1. Co2Hf3Sn4 (Cm): DFT (PBE) unit-cell edge length a 11.66 Å, unit cell dimension b 4.059 Å, lattice parameter c 15.45 Å, angle between the a and c axes of the conventional cell 96.80 deg
2. Na2PtO3 (Fddd), -1% biaxial strain in the (001) plane: DFT (PBE) unit-cell edge length a 6.401 Å, unit cell dimension b 8.980 Å, lattice parameter c 19.14 Å, crystallographic density D_x 6.979 g/cm³, average nearest-neighbor distance ⟨d_NN⟩ 2.149 Å, shortest O–X distance (X in the first shell) 2.069 Å [measured: Na2PtO3 (Fddd): a = 6.282, b = 9.062, c = 18.838 Å (diffraction, on the paper's own axes)]
3. hexagonal close-packed Li: DFT (PBEsol) unit-cell edge length a 3.060 Å, lattice parameter c 4.989 Å, crystallographic density D_x 0.570 g/cm³, average nearest-neighbor distance ⟨d_NN⟩ 3.057 Å, shortest Li–X distance (X in the first shell) 3.057 Å, longest center-to-vertex distance in the Li coordination polyhedron 3.060 Å [measured: a = 3.111 Å (alpha, hcp (Mg type), below 72 K), density = 0.544 g/cm³ (hcp, 78 K, X-ray diffraction)]
4. GaAl₃Sb₂As₂ (Amm2): DFT (PBEsol) unit-cell edge length a 4.187 Å, unit cell dimension b 8.368 Å, lattice parameter c 11.83 Å, crystallographic density D_x 4.358 g/cm³, average nearest-neighbor distance ⟨d_NN⟩ 2.530 Å
5. cubic Sr2NiWO6 (Fm-3m), -0.8% biaxial strain in the (111) plane: DFT (PBEsol) unit-cell edge length a 7.815 Å, crystallographic density D_x 7.149 g/cm³, average nearest-neighbor distance ⟨d_NN⟩ 2.087 Å, shortest Sr–X distance (X in the first shell) 2.750 Å, longest center-to-vertex distance in the Sr coordination polyhedron 2.778 Å, ε_zz (z normal to the (111) plane) 0.666 % [measured: Sr2NiWO6 (tetragonal double perovskite, I4/m): density = 6.97 g/cm³ (powder, nanostructure, 292 K, X-ray density, nanocrystalline, 49 nm crystallites, XRD Rietveld refinement)]
6. Mg2AgZn (Fm-3m), at 8 GPa: DFT (PBEsol) unit-cell edge length a 6.326 Å, crystallographic density D_x 5.821 g/cm³, average nearest-neighbor distance ⟨d_NN⟩ 2.739 Å, mean distance between the zinc site and the 8 closest atoms 2.739 Å
7. YMnCo (Imma): DFT (PBEsol) unit-cell edge length a 5.066 Å, unit cell dimension b 5.198 Å, lattice parameter c 6.920 Å, crystallographic density D_x 7.391 g/cm³, average nearest-neighbor distance ⟨d_NN⟩ 2.633 Å, shortest Co–X distance (X in the first shell) 2.507 Å
8. Sc₂GaN₃ (C2/m), ε_[100] = -1%, uniaxial: DFT (PBE) unit-cell edge length a 16.02 Å, unit cell dimension b 3.142 Å, lattice parameter c 5.472 Å, crystallographic density D_x 5.102 g/cm³, average nearest-neighbor distance ⟨d_NN⟩ 2.180 Å, shortest Ga–X distance (X in the first shell) 2.131 Å
9. MgZn₅O₆ (P3m1), ε_[11̄00] = +2%, uniaxial: DFT (r2SCAN) unit-cell edge length a 3.289 Å, lattice parameter c 15.50 Å, crystallographic density D_x 5.186 g/cm³, average nearest-neighbor distance ⟨d_NN⟩ 1.977 Å, shortest O–X distance (X in the first shell) 1.966 Å, longest center-to-vertex distance in the O coordination polyhedron 1.991 Å
10. Nb₆AsP₅ (Imm2): DFT (PBEsol) unit-cell edge length a 3.344 Å, unit cell dimension b 9.999 Å, lattice parameter c 11.34 Å, crystallographic density D_x 6.895 g/cm³, average nearest-neighbor distance ⟨d_NN⟩ 2.517 Å, shortest Nb–X distance (X in the first shell) 2.482 Å
11. SnGeSSe₃ (P3m1), (0001) plane strained biaxially by -1.6%: r²SCAN+D3(BJ) unit-cell edge length a 3.610 Å, lattice parameter c 12.37 Å, crystallographic density D_x 5.473 g/cm³, average nearest-neighbor distance ⟨d_NN⟩ 2.574 Å, shortest Se–X distance (X in the first shell) 2.557 Å, longest center-to-vertex distance in the Se coordination polyhedron 2.651 Å
12. ZrW2VSi4 (Pmm2), at 4 GPa: DFT (r2SCAN) unit-cell edge length a 3.145 Å, unit cell dimension b 7.639 Å, lattice parameter c 4.958 Å, crystallographic density D_x 8.674 g/cm³, average nearest-neighbor distance ⟨d_NN⟩ 2.517 Å, mean distance between the vanadium site and the 12 closest atoms 2.749 Å
13. WMoO₆, 2D slab, uniaxial strain ε_xx = +2.4%, x ∥ shortest lattice vector: DFT (PBE) unit-cell edge length a 3.813 Å, unit cell dimension b 3.830 Å, average nearest-neighbor distance ⟨d_NN⟩ 1.795 Å, vertical distance between the top and bottom atoms 6.347 Å, shortest Mo–X distance (X in the first shell) 1.678 Å, longest center-to-vertex distance in the Mo coordination polyhedron 2.084 Å
14. Cd3Hg2Te5 (R3m): DFT (PBE) unit-cell edge length a 4.697 Å, lattice parameter c 57.38 Å, crystallographic density D_x 6.255 g/cm³, average nearest-neighbor distance ⟨d_NN⟩ 2.871 Å, shortest Cd–X distance (X in the first shell) 2.867 Å, longest center-to-vertex distance in the Cd coordination polyhedron 2.872 Å
15. MoWS4 (P-6m2): PBE+D3(BJ) unit-cell edge length a 3.152 Å, lattice parameter c 12.12 Å, crystallographic density D_x 6.500 g/cm³, average nearest-neighbor distance ⟨d_NN⟩ 2.404 Å, shortest W–X distance (X in the first shell) 2.407 Å, longest center-to-vertex distance in the W coordination polyhedron 2.407 Å
16. MgV6As3P (P-6m2): DFT (PBE) unit-cell edge length a 7.494 Å, lattice parameter c 3.338 Å